According to first-order quasi-harmonic phonons in HSE06 (with r2SCAN's k-mesh correction), As$_{16}$Be$_{8}$SiSn$_{7}$ (No. 82) has a HSE06 equilibrium volume at room temperature with phonon contributions of 21.87 Å³/atom and a proportion of the positive thermal expansion contribution cancelled by negative-Grüneisen phonons at room temperature in HSE06 of 6 %.

According to HSE06+D3, BeCu$_{2}$GeTe$_{4}$ (No. 121) has a ΔH$_{f}$ of -0.18 eV/atom.

According to r2SCAN meta-GGA, Hf$_{4}$MgN$_{5}$ (No. 87) has a γ (most stable face and termination, N-rich limit) of 1.64 J/m2 and a N-rich-limit work function ϕ of the energetically favoured termination of the easiest-to-form face of 2.10 eV.

According to the study of doping limits (r2SCAN+rVV10, against HSE06's band edges), Mg7TeBr12 (R-3) has an n-type doping limit below the conduction band minimum of 0.652 eV and a p-type doping limit above the VBM of 1.72 eV.

At the HSE06 hybrid DFT level, O$_{14}$P$_{4}$Sn$_{3}$ (No. 14) shows a cell volume per atom of 15.0 Å³/atom.

According to r2SCAN+rVV10, GeIn$_{2}$Te (No. 166) has an elastic shear modulus of 15 GPa and an E of 38 GPa.

According to r2SCAN meta-GGA, the (10$\bar{1}$1) face of Ir$_{2}$LaP (No. 180) has an energy of adsorption of H$_{2}$O (r²SCAN meta-GGA) of -1.02 eV, an energy of adsorption of NH$_{3}$ (r²SCAN meta-GGA) of -1.08 eV and a H$_{2}$O adsorption energy minus NH$_{3}$ adsorption energy with the r2SCAN meta-GGA functional of 0.057 eV.

According to r2SCAN meta-GGA, Nb10Ge6C (P-31m) has a crystallographic density D$_{x}$ of 8.43 g/cm³, a decomposition energy ΔE$_{d}$ (compound minus competing phases) of -25 meV atom⁻¹, an atomization energy per atom of 6.19 eV/atom and an electronic DOS g(E$_{F}$) of 0.55 per eV per atom.

At the HSE06 hybrid DFT level, Cs$_{3}$CuS$_{2}$ (No. 167) shows a calculated smallest valence-to-conduction band separation at the same k-point of 2.95 eV and a calculated band-gap energy (incl. SOC) of 2.93 eV.

At the r2SCAN meta-GGA level, interstitial Mg in Fe15Ir (Pm-3m) (remark: with one Fe atom pushed out of its site) shows an intercalation voltage for one added Mg atom of -2.65 V and an excess volume of the cell with one added Mg atom over the pristine cell of 30.3 Å^3.

At the r2SCAN+rVV10 level, the (11$\bar{2}$0) face of Al$_{2}$Fe$_{3}$Ge (No. 164) (NM calculation) shows a specific surface energy of 2.61 J/m2.

According to r2SCAN meta-GGA, Rh$_{5}$Sc$_{6}$ (No. 139) has an elastic shear modulus of 57 GPa and an E of 150 GPa.

According to r2SCAN meta-GGA, the (10$\bar{1}$2) face of Ho$_{5}$Tl$_{3}$ (No. 193) has a specific surface energy of 1.00 J/m2.

According to r2SCAN meta-GGA, the (20$\bar{2}$1) face of As$_{2}$Hf$_{3}$Ru$_{3}$Si (No. 189) has a specific surface energy of 1.77 J/m2.

According to r2SCAN meta-GGA, the (10-17) surface of Nd2GaTe (R-3m) has a specific surface energy of 0.86 J/m2.

According to HSE06 hybrid DFT, AgBaSe$_{3}$Y (No. 63) has a cell volume per atom of 27.2 Å³/atom. In the lab, it shows a volume of 26.36 Å³/atom (diffraction).